Computed values

Within DFT (PBEsol), Al3As2Sb (I-4m2) (remark: doubtful) is found to have a me* of 0.33 m₀. Mo3C (#63) (at a pressure of 6 GPa) was studied in PET-MAD-S 1.6 (machine-learned potential), where its atomic volume equals 12.6 Å3/atom. zinc-blende SiGe was studied in r2SCAN meta-GGA, where its atomic volume equals 21.3 Å3/atom. ZnMnTe2 (#8) was studied in PBE+U, where its magnetic moment per atom equals 0.00 μ_B/atom. CoPdSi4 (#123) was studied in DFT (PBEsol), where its enthalpy of formation equals -0.45 eV/atom. Within LDA (VWN), FeCo2Pd (#99) is found to have an electronic DOS in a window of about ±0.2 eV centered on the Fermi energy of 0.910 states/eV per atom, a Fermi-surface average of vF of 3.226 10⁵ m/s, a spin polarization near the Fermi level of -61.38 % and a maximum local spin moment of 2.771 μB. Within DFT-LDA, NbWMo2Se8 (#156) (at a pressure of 6 GPa) is found to have an electronic DOS in a window of about ±0.4 eV centered on the Fermi energy of 0.212 states/eV per atom. Within CHGNet 0.3.0 (machine-learned potential), YVO3 (#74) (uniaxially strained by -2% along [010]) is found to have an atomic volume of 11.8 Å3/atom. As measured, unstrained YVO3 (Pnma) has a volume of 11.14 Å³/atom (diffraction).